First-principles data

Within hybrid DFT (HSE06), CoSn4 in Ccce is found to have a calculated bandgap energy of 0.00 eV.

Lu₂SSe₂ in No. 12 (C2/m configuration) was studied in hybrid DFT (HSE06), where its calculated bandgap energy equals 2.32 eV.

Y₃Co₂Zn₄ in No. 174 was studied in DFT (PBEsol), where its calculated bandgap energy equals 0.00 eV.

CdZn5STe3Se2 in Pm was studied in hybrid DFT (HSE06), where its calculated bandgap energy equals 1.65 eV.

Within PBEsol+DMFT, Pt5Ni4Co in P4/mmm (+3.6% shear strain between [110] and [001]) is found to have a calculated bandgap energy of 0.00 eV.

Cr4BC in P4/mbm was studied in HSE12s, where its calculated bandgap energy equals 0.00 eV.

In2AlGaSe4 in P1 was studied in DFT-LDA, where its calculated bandgap energy equals 0.30 eV.

HfFeCo₄ in No. 216 was studied in hybrid DFT (HSE06), where its calculated bandgap energy equals 0.00 eV.

Nb₂Mo₃N₅ in No. 187 was studied in SCAN, where its calculated bandgap energy equals 0.00 eV.

Within hybrid DFT (HSE06), Ga₄Al₃P₆As in No. 160 (-0.5% isotropic strain within the (10-10) plane) is found to have a calculated bandgap energy of 2.02 eV.

Within HLE17, Cs₃Rb₂CuBiSb in No. 160 is found to have a calculated bandgap energy of 1.20 eV.

YAlGeO₅ in No. 55 (under biaxial strain of +4.5% in the (010) plane, other dimensions fixed) was studied in DFT (r2SCAN), where its calculated bandgap energy equals 4.17 eV.

LiCdSeH in R-3m (on the lattice of LiZnSeH) was studied in PBEsol+D3(BJ) (remark: doubtful: it relaxed to a cell whose proportions differ from the given one's by over 8%), where its calculated bandgap energy equals 0.88 eV.

Within hybrid DFT (HSE06), BaSrAl₄O₈ in No. 162 is found to have a calculated bandgap energy of 6.21 eV.

HfZr₃Ni₂Ge₂Si₂ in No. 8 was studied in DFT-LDA, where its calculated bandgap energy equals 0.00 eV.

Within hybrid DFT (HSE06), Th2NAsO in Cm is found to have a calculated bandgap energy of 1.37 eV.

Within DFT (r2SCAN), SiO2 in P21/c (-3% biaxial strain in the (001) plane) (remark: doubtful) is found to have a calculated bandgap energy of 6.58 eV. Experimentally, unstrained SiO2 (hexagonal, P3121) has a band gap of 8.9 eV (direct).

Within DFT (r2SCAN), TiRuFeAl in No. 216 is found to have a calculated bandgap energy of 0.00 eV.

Within HSE06+D3, C4Cl3CoO4Pb in R3 (on the lattice of C4Cl3CoO4Sn) is found to have a calculated bandgap energy of 3.49 eV.

C₂F₆Se in No. 11 (external pressure of 3 GPa) was studied in HSE06+D3(BJ), where its calculated bandgap energy equals 4.27 eV.

Within DFT (r2SCAN), Cs₃OsO₄ in No. 139 is found to have a calculated bandgap energy of 0.00 eV.

MgLiCuSiSTe₃ in No. 1 was studied in evGW@r2SCAN, where its calculated bandgap energy equals 2.33 eV.

Within sX-LDA, La₂SbSe in No. 227 (+2.4% isotropic strain within the (001) plane) is found to have a calculated bandgap energy of 0.00 eV.

Within DFT (r2SCAN), Y₂SnC in No. 194 ([11-20] axis strained by -3.6%, remaining dimensions unchanged) is found to have a calculated bandgap energy of 0.00 eV.

SnPb₂TeO₄Br₂ in No. 38 (+1.2% isotropic strain within the (100) plane) was studied in r2SCANh, where its calculated bandgap energy equals 2.35 eV.

Within hybrid DFT (HSE06), tetragonal yttrium niobate in No. 88 (-2% isotropic strain within the (001) plane) is found to have a calculated bandgap energy of 5.51 eV. In experiments on unstrained YNbO4 (C2/c), the band gap is 4.4 eV (transmittance).

Within DFT-LDA, CrTa4NbB6 in P2/m is found to have a calculated bandgap energy of 0.00 eV.

ordered In₀.₂₅Al₀.₇₅As in No. 47 was studied in hybrid DFT (HSE06), where its calculated bandgap energy equals 0.00 eV.

Within r2SCAN+rVV10, Au₉Zn₂Cu in No. 65 is found to have a calculated bandgap energy of 0.00 eV.

LaY₄AlO₉ in No. 8 was studied in ωB97X, where its calculated bandgap energy equals 10.37 eV.

Within hybrid DFT (HSE06), TaHf₇N₄ in No. 156 (-0.8% isotropic strain within the (0001) plane) is found to have a calculated bandgap energy of 0.00 eV.

Within DFT-LDA, antimony(III) telluride in No. 167 (-1% strain applied along the [1-100] axis) is found to have a calculated bandgap energy of 0.24 eV. In experiments on unstrained Sb2Te3 (rhombohedral tetradymite-type, R-3m), the band gap is 0.24 eV (300 K, tunnelling spectroscopy).